monoclinic Ti3Cr2N5 in C2/m, +0.8% biaxial strain in the (010) plane | DFT-PBEsol | net magnetic moment μ: 0.40 μB/atom
rhombohedral Cs2Mn3PbF12 in R-3m | DFT-r2SCAN | net magnetic moment μ: 0.72 μB/atom
orthorhombic ZnCoNiO4 in Imma | DFT-PBE | net magnetic moment μ: 0.14 μB/atom
tetragonal Nb4CrGe in P4/mcc | DFT-PBE | net magnetic moment μ: 0.00 μB/atom
hexagonal manganese diboride in P6/mmm, -0.8% biaxial strain in the (0001) plane | DFT-r2SCAN | net magnetic moment μ: 0.00 μB/atom [measured: unstrained MnB2 (P6/mmm): saturation moment per atom 0.19 μB (per Mn atom, corrected for Mn3B4 impurity)]
tetragonal BaMnSb2 in I4/mmm, -0.5% biaxial strain in the (001) plane | DFT-PBE | net magnetic moment μ: 0.00 μB/atom
tetragonal KFeBr4 in P4/mmm | DFT-PBEsol | net magnetic moment μ: 0.00 μB/atom
Ni2MnIn in P42/mmc | DFT-PBE | net magnetic moment μ: 1.12 μB/atom [measured: Ni2MnIn (Fm-3m): saturation moment per atom 1.1 μB (powder, ground-state spontaneous magnetisation)]